DFT results

At the PBE+D3 level, a 2D sheet of rhombohedral Sb₂S₃ (antimony sulfide) (space group R3̄m) (layer count 1) shows an electron affinity of 5.2 eV.

At the GGA-PBEsol level, a (112̄0) slab of wurtzite silicon carbide (6.2 Å thick hydrogen-passivated film) shows an ionization energy of 5.3 eV.

At the GGA-PBEsol level, Hf on the Zr site (Hf(Zr)) in rhombohedral ZrTa₄C₅ (space group R3̄m) (substitution level 1/4) (remark: doubtful: two programs disagree under PBEsol) shows a substitution energy of -0.2 eV.

According to r²SCAN, Cu on the Zn site (Cu(Zn)) in trigonal CdHgZnS₃ (space group P3m1) (at a (0001) biaxial strain of +2% (ordered structure's axes), site fraction 1/4) has a net spin moment of the cell of 0.949 μB and a largest spin moment on one atom of 0.373 μB.

According to DFT-LDA, a (0001) slab of hexagonal Ti₃Se₄ (space group P6₃/m) (d_slab = 8.9 Å) has a computed band gap of 0.0 eV. In the lab, bulk Ti3Se4 (C2/m) shows a band gap of 0 eV (metallic, no gap).

According to revPBE, neutral antisite P on the Ga sublattice (P(Ga)) in rhombohedral InGaAl₂P₄ (space group R3m) (32-atom supercell, referenced to the pure elements) (remark: doubtful: it includes the strain energy of another functional's geometry) has a defect formation energy of 2.4 eV.

At the PW91 level, Ga on the Sn site (Ga(Sn)) (site 1 of 3) in hexagonal SnC (tin carbide) (space group P6₃mc) (16.7% Ga substitution) shows a computed widest gap near the Fermi level of 0.498 eV and a computed gap between filled and empty levels of 0.000 eV.

At the DFT-LDA level, the (001) surface of MgO (space group Fm-3m) (12.7 Å film) shows an ionization energy of 5.5 eV. Measurements on MgO (Fm-3m) find an ionisation energy of 6.7 eV (MIES).

At the GGA-PBEsol level, rutile magnesium fluoride shows a lattice constant a of 4.626 Å and a lattice constant c of 3.055 Å. Experiment gives MgF2 (P42/mnm) a = 4.62, c = 3.05 Å (rutile).

According to GGA-PBEsol, trigonal MgZn₅O₆ (space group P31m) has an energy of formation of -1.7 eV/atom.

At the DFT-LDA level, S on the I site (S(I)) (site 2 of 3) in a sheet of Mg₄I₃Br₅ (11.1% S substitution) shows an electron affinity of 6.2 eV.

According to vdW-DF-cx, a 2D sheet of romarchite (tin monoxide) (layer count 1) has an ionization energy of 5.5 eV. In the lab, SnO (P4/nmm) shows an ionisation energy of 4.65 eV (film, p-type, measured in air, photoelectron spectroscopy in air).

According to GGA-PBEsol, monoclinic RuIr₆ (space group C2/m) has a lattice constant a of 8.547 Å, a lattice constant b of 3.823 Å, a lattice constant c of 6.045 Å, a density of 21.30 g/cm³, a mean distance to the nearest neighbour of 2.686 Å and a β of the conventional cell of 98.12 °.

At the vdW-DF level, a (010) slab of orthorhombic AgBiS (space group Pnma) (d_slab = 8.8 Å) shows a work function of 4.5 eV.

At the GGA-PBEsol level, EuAg5 (space group P6/mmm) shows an energy of formation of -0.2 eV/atom.

According to GGA-PBE, orthorhombic TaVTi₂O₈ (space group Immm) has a computed band gap of 0.0 eV.

At the GGA-PBE level, a (001) slab of monoclinic AuInSn (space group C2/m) (d_slab = 11.6 Å) shows a mean distance to the nearest neighbour of 2.856 Å, a distance between the film's outermost nuclei of 8.853 Å and a shortest distance between two atoms of 2.827 Å.

At the HSE level, a (110)-oriented film of GaP (gallium phosphide) (~8 Å thick, outermost P replaced by Sb) shows an ionization energy of 4.4 eV.

According to DFT-LDA, a (010) slab of MnP-type nickel germanide (d_slab = 3.4 Å) has a work function of 5.1 eV.

According to HSEsol, a 2D sheet of monoclinic CaCdBr₄ (space group C2/m) (layer count 1) has an electron affinity of 3.7 eV.

At the GGA-PBE level, a (112̄0) slab of trigonal Si₃CGe₂ (space group P3m1) (d_slab = 5.5 Å) (remark: doubtful: it includes the strain energy of another functional's geometry) shows a surface energy of 0.6 J/m2.

At the EAM (force field) level, the (010) surface of Ta2WMo2 (space group Fmmm) (9.1 Å film) shows a surface energy of 2.2 J/m2.

According to GGA-PBE, a neutral missing Ti atom (V(Ti)) in FeB-type titanium monosilicide (supercell of 32 atoms, under titanium-rich conditions) has a defect formation energy of 3.2 eV.

According to SevenNet-0 (machine-learned potential), rhombohedral MgHgSeTe (space group R3m) has a volume of 32 Å³/atom.